crystal  symmetry  system  expt.  method  remark  result
Ca3ZnO4  Cmmm  -0.8% axial strain in the [001] direction  -  r2SCAN  -  unit-cell parameter a 6.561 Å; cell length b 9.435 Å; unit cell dimension c 3.277 Å; density 4.086 g/cc; mean NN distance 2.293 Å; minimum first-shell coordination distance d_min of Zn 2.241 Å
TeO3  P6322  -  TeO3 (R-3c): volume = 11.35 Å³/atom (diffraction)  PBEsol  -  volume per atom 11.2 Å^3/atom
Ag2InAlO2Se2  P1  -  -  MACE-MPA-0 (machine-learned potential)  -  lowest Γ-point phonon frequency excluding acoustic modes (imaginary reported as negative) 26.83 cm-1
Ta2W2Mo  I4mm  -  -  MACE-MPA-0 (machine-learned potential)  -  ΔE_f -0.13 eV per atom
BaSiS3  C2/m  in the unit cell of BaSiSe3  -  HSE06  -  mean NN distance 2.336 Å; average distance from the S site to the atoms in its nearest-neighbour shell 2.134 Å
RbKTl2Ag4Te4  C2/m  -  -  SevenNet-l3i5 (machine-learned potential)  without LO-TO splitting  ω_max(Γ) 137 cm-1
Cd5HgSe4Te2  P3m1  +4.5% uniaxial strain along [11-20], other dimensions held  -  rev-vdW-DF2  doubtful: the gap is so narrow that the bands may be crossed or inverted  computed band gap 0.10 eV
LuO  P63/mmc  in the unit cell of ScO  -  optB86b-vdW  doubtful  Fermi-surface average of v_F 4.142 10⁵ m/s
Na2LaScSeS3  Pm  (010)-plane biaxial strain: -1%  -  PBEsol  -  ε_s 17.4
Rb2Ca2SbBi  P4mm  +3% uniaxial deformation along [100], cell otherwise fixed  -  PBEsol  -  computed min. direct gap 1.185 eV
AsSeI  P3m1  -  -  PET-OMat-S+D3(BJ) (machine-learned potential)  -  shear modulus (VRH average) 13.85 GPa; aggregate Young's modulus Y (VRH) 35.05 GPa; second-order elastic constant C11 67.73 GPa; second-order elastic constant C12 21.48 GPa; second-order elastic constant C13 9.22 GPa; second-order elastic constant C33 30.33 GPa
Sr2Ca2Ru4SiGe3  I4mm  (001)-plane biaxial strain: +1.6%  -  r²SCAN+SOC  -  volume per atom 22.0 Å^3/atom
BaAgP  P-6m2  -3% axial strain in the [0001] direction  -  TASK  -  computed band gap 0.81 eV
CsHgBrICl  P21/m  -  -  HSE06  -  computed band gap 3.18 eV
Cs2LiAlCl6  Fm-3m  -  -  PBEsol  -  computed min. direct gap 3.972 eV
Co2AlGe2  P-3m1  -  -  WC  -  average DOS within approximately ±0.2 eV of the Fermi level 0.365 states/eV per atom